Calculated properties

## tetragonal Ti<sub>4</sub>IrCu in #123
MS0 results
formation enthalpy: -0.45 eV atom⁻¹

## tetragonal CaAlGa<sub>3</sub> in #119
r2SCAN meta-GGA results
formation enthalpy: -0.41 eV atom⁻¹

## tetragonal Sr<sub>2</sub>PdAuN in #123
DFT-LDA results
formation enthalpy: -0.51 eV atom⁻¹

## monoclinic In<sub>3</sub>BN<sub>2</sub>As<sub>2</sub> in #8
DFT (PBEsol) results
Debye temperature (elastic): 306.0 K

## rhombohedral Hg<sub>4</sub>STe<sub>3</sub> in #160
PET-OMat-S (machine-learned potential) results
formation enthalpy: -0.12 eV atom⁻¹

## Ba2CdO3 in P-3m1
PET-MAD-S 1.6 (machine-learned potential) results
shear modulus (VRH average): 17.28 GPa
Hill-averaged Young's modulus: 48.65 GPa
elastic tensor component C<sub>11</sub>: 115.1 GPa
elastic tensor component C<sub>12</sub>: 87.72 GPa
elastic tensor component C<sub>13</sub>: 61.64 GPa
elastic tensor component C<sub>33</sub>: 136.4 GPa

## tetragonal FrTl<sub>2</sub>TaO<sub>4</sub> in #121
DFT (PBEsol) results
electron band mass: 0.43 m_0

## orthorhombic TaPd<sub>2</sub> in #71, uniaxial strain ε = -2.25% along [001]
rVV10 results
V/N: 16.2 Å^3/atom
experimental value: unstrained TaPd2 (Immm): volume = 15.36 Å³/atom (diffraction)